With GW (G₀W₀@PBE), we obtain for zinc oxide (+1.8% shear deformation between [0001] and [112̄0]) a calculated band gap of 1.61 eV. As measured, unstrained ZnO (P63mc) has a band gap of 3.2 eV (bulk).
Calculations on CsCl-type cesium iodide ((110) biaxial strain, ε = -3.6%) with SCAN yield a calculated band gap of 4.43 eV. When unstrained CsI (Pm-3m) is measured, the band gap is 6.37 eV.
Calculations on Hf₂Ta₅C₇ (space group I4/mmm, no. 139) (uniaxial [110] strain of +3%) with DFT-PBE yield a calculated band gap of 0.00 eV.
With DFT-HSE06, we obtain for a sheet of In2TeSe (+1% biaxial strain in its plane) a calculated band gap of 2.01 eV.
With PBE0, we obtain for wurtzite SiGe (space group P63mc) (-1.2% uniaxial strain along [11-20]) a calculated band gap of 1.54 eV. When Si0.5Ge0.5 (alloy, amorphous) is measured, the optical gap is 1.45 eV (film, hydrogenated a-Si,Ge:H, about 50 at.% Ge, glow discharge, Tauc plot).
Calculations on HfVO₄ (space group Cmmm, no. 65) (uniaxial [100] strain of +0.8%) with DFT-PBE yield a calculated band gap of 0.00 eV.
With AM05, we obtain for RbLiTa₂O₆ (space group Fm3̄m, no. 225) a calculated band gap of 2.06 eV.
Calculations on Ni2GeSi (space group Pmc21) (-1% biaxial strain in the (010) plane) with DFT-r2SCAN yield a calculated band gap of 0.00 eV.
With DFT-PBEsol, we obtain for SnH (space group P4₂/mmc, no. 131) a calculated band gap of 0.00 eV.
With DFT (LDA), we obtain for vacancy-ordered double perovskite cesium tellurium chloride (space group Fm3̄m, no. 225) (uniaxial [110] strain of -0.5%) a calculated band gap of 2.21 eV. In experiments on unstrained Cs2TeCl6 (Fm-3m), the optical gap is 2.51 eV (powder, optical absorption edge).
With DFT-PBE, we obtain for skutterudite LaRu₄P₁₂ ((001) biaxial strain, ε = -0.5%) a calculated band gap of 0.00 eV. As measured, unstrained LaRu4P12 (filled skutterudite, Im-3) has a band gap of 0 eV (a metal, no gap).
Calculations on rhombohedral cadmium metastannate with DFT-r2SCAN yield a calculated band gap of 1.75 eV. As measured, CdSnO3 (R-3) has a band gap of 3.07 eV (ilmenite).
Calculations on Al₂SeS (space group P6̄m2, no. 187) with PBE0@PBE yield a calculated band gap of 2.65 eV.
With DFT-r2SCAN, we obtain for a two-dimensional crystal of Hf₂S₃Se a calculated band gap of 1.28 eV.
Calculations on Ag₂PdAl (space group F4̄3m, no. 216) with revPBE yield a calculated band gap of 0.00 eV.
Calculations on 3R-tungsten disulfide with HSE06@PBE yield a calculated band gap of 1.50 eV. In experiments on WS2 (R3m), the optical gap is 2.07 eV (3R).
Calculations on silver zinc tin sulfide (space group I4̄2m, no. 121) with PBE0@PBE yield a calculated band gap of 2.01 eV.
With r2SCAN+D3(BJ), we obtain for MgCdZnO₃ (space group Cm, no. 8) (+1.5% shear deformation between [010] and [001]) a calculated band gap of 1.32 eV.
With DFT-HSE06, we obtain for a two-dimensional crystal of Si₃C₅ a calculated band gap of 1.65 eV.
With DFT-PBEsol, we obtain for LaNi₃ (space group R3̄m, no. 166) (+2% strain along the [11̄00] axis, no transverse cell relaxation) a calculated band gap of 0.00 eV.
Calculations on CoNiGeSi (space group Pmn2₁, no. 31) with DFT-r2SCAN yield a calculated band gap of 0.00 eV.
Calculations on Cu₂ScGaO₄ (space group P3̄m1, no. 164) with GW (G₀W₀@PBE) yield a calculated band gap of 2.23 eV.
Calculations on HfSnS₄ (space group P3m1, no. 156) with PBE+D3(BJ) yield a calculated band gap of 1.06 eV.
Calculations on Ni₃Cd₃AlAs (space group Pmm2, no. 25) with DFT-r2SCAN yield a calculated band gap of 0.00 eV.
Calculations on SiGeC2 (space group P-6m2) (-2.25% biaxial strain in the (10-10) plane) with rev-vdW-DF2 yield a calculated band gap of 1.42 eV.
With optB86b-vdW, we obtain for Cd₃Hg₃S₄Se₂ (space group Cm, no. 8) (uniaxial [100] strain of +1.6%) a calculated band gap of 0.00 eV.
With PBE+D3(BJ), we obtain for PtTe (space group R3̄m, no. 166) (uniaxial [11̄00] strain of +2%) a calculated band gap of 0.00 eV. As measured, unstrained PtTe (R-3m) has a band gap of 0 eV (a metal, no gap).
Calculations on Mg₂Zn₃S₄Se (space group R3m, no. 160) with HSEsol yield a calculated band gap of 2.76 eV.
With DFT-PBEsol, we obtain for Ge₃Si (space group P4̄m2, no. 115) a calculated band gap of 0.22 eV.
Calculations on Ga2AlP3 (space group I-4m2) (on the lattice of Ga2AlAs3) with HSE06@PBE yield a calculated band gap of 2.01 eV.
With rev-vdW-DF2, we obtain for MnPSe3 (space group R-3) (at 2 GPa) a calculated band gap of 0.57 eV. Experimentally, MnPSe3 (R-3) at ambient pressure has an optical gap of 2.5 eV.
With TPSS, we obtain for delta-tungsten mononitride (space group P6̄m2, no. 187) a calculated band gap of 0.00 eV.